Simulation summary

Q: What does DFT (r2SCAN) give for TaVTi4Ga2 (space group I4/mmm, tetragonal)?
A: The softest optical mode frequency at q = 0 (negative if unstable) is 93.10 cm⁻¹.

Q: What does HISS give for Zn3Al (space group C2/m, monoclinic) (+2% (010) biaxial strain)?
A: The softest optical mode frequency at q = 0 (negative if unstable) is 80.47 cm⁻¹.

Task: estimate the DFT (PBEsol) result for Fe3Ga (space group Immm) (-1% uniaxial strain along [010]).
Answer: softest optical mode frequency at q = 0 (negative if unstable) 145.9 cm⁻¹

Task: estimate the HISS result for Rh5Cu (space group P4/mmm, tetragonal).
Answer: softest optical mode frequency at q = 0 (negative if unstable) 89.62 cm⁻¹

Q: What does DFT (PBEsol) give for Al2BP3 (space group I-4m2, tetragonal) (shear strain of +2.25% between the [001] and [110] directions)?
A: The softest optical mode frequency at q = 0 (negative if unstable) is 117.7 cm⁻¹, the lattice thermal conductivity at room temperature, averaged over x, y and z is 42.70 W/m·K, the κ_lat ⊥ c at room temperature is 46.42 W/m·K and the average lattice thermal conductivity of the isotopically pure crystal at room temperature is 43.02 W/m·K.

Task: estimate the HSE06+D3 result for PdSe2Br2Cl4 (space group P-1, triclinic).
Answer: softest optical mode frequency at q = 0 (negative if unstable) 34.05 cm⁻¹

Q: What does PET-OMAD-S (machine-learned potential) give for Y2PdRh (space group P4/mmm, tetragonal)?
A: The softest optical mode frequency at q = 0 (negative if unstable) is 86.77 cm⁻¹.

Task: estimate the DFT (PBEsol) result for YSF (space group Pnma, orthorhombic) (-3% (001) biaxial strain).
Answer: softest optical mode frequency at q = 0 (negative if unstable) 43.62 cm⁻¹, average ε_∞ 4.737 and orientationally averaged refractive index in the long-wavelength limit 2.176

Q: What does DFT (r2SCAN) give for InGa3N4 (space group P-4m2)?
A: The softest optical mode frequency at q = 0 (negative if unstable) is 110.1 cm⁻¹, the lattice thermal conductivity at room temperature, averaged over x, y and z is 90.83 W/m·K, the κ_lat ⊥ c at room temperature is 105.7 W/m·K, the c-axis κ_lat at room temperature is 61.00 W/m·K and the average lattice thermal conductivity of the isotopically pure crystal at room temperature is 104.1 W/m·K.
Measurements on In0.25Ga0.75N (alloy, P63mc) find a thermal conductivity of 2.8 W/(m K) (film, 608 nm, 295 K, time-domain thermoreflectance).

Task: estimate the DFT (r2SCAN) result for MgFeF6 (space group R-3, rhombohedral).
Answer: softest optical mode frequency at q = 0 (negative if unstable) -702.0 cm⁻¹

Task: estimate the PET-OMat-S+D3(BJ) (machine-learned potential) result for MgCd2SeSTe (space group Cm).
Answer: softest optical mode frequency at q = 0 (negative if unstable) 39.40 cm⁻¹

Q: What does hybrid DFT (HSE06) give for TiTaRe2 (space group Pmmm, orthorhombic)?
A: The softest optical mode frequency at q = 0 (negative if unstable) is 122.9 cm⁻¹.

Q: What does optB88-vdW give for TaIrCo (space group P63/mmc, hexagonal)?
A: The softest optical mode frequency at q = 0 (negative if unstable) is 108.2 cm⁻¹.

Task: estimate the N12 result for Ti6SeO5 (space group P-62m, hexagonal) (+2% (10-10) biaxial strain).
Answer: softest optical mode frequency at q = 0 (negative if unstable) 169.1 cm⁻¹

Q: What does DFT-LDA give for TiMoSSe3 (space group P3m1, trigonal)?
A: The softest optical mode frequency at q = 0 (negative if unstable) is 26.07 cm⁻¹.

Q: What does HSE06+D3 give for InS (space group R-3m, rhombohedral) (shear strain of +1.5% between the [11-20] and [0001] directions)?
A: The softest optical mode frequency at q = 0 (negative if unstable) is 46.57 cm⁻¹.